Calculated properties

- Zn<sub>4</sub>As<sub>2</sub>S (P4/mmm): MACE-MPA-0 (machine-learned potential) cell volume per atom 20 Å³ per atom
- Ni<sub>2</sub>YSi<sub>2</sub> (I4/mmm), at 4 GPa: PW91 cell volume per atom 15 Å³ per atom; vs measured: Ni2YSi2 (I4/mmm) at ambient pressure: volume = 14.97 Å³/atom (diffraction)
- GaTe (gallium telluride) (Pm-3m): GGA-PBE cell volume per atom 25 Å³ per atom; vs measured: GaTe (C2/m): volume = 29.94 Å³/atom (diffraction)
- Hf<sub>2</sub>ScKO<sub>6</sub> (Amm2): r²SCAN cell volume per atom 14 Å³ per atom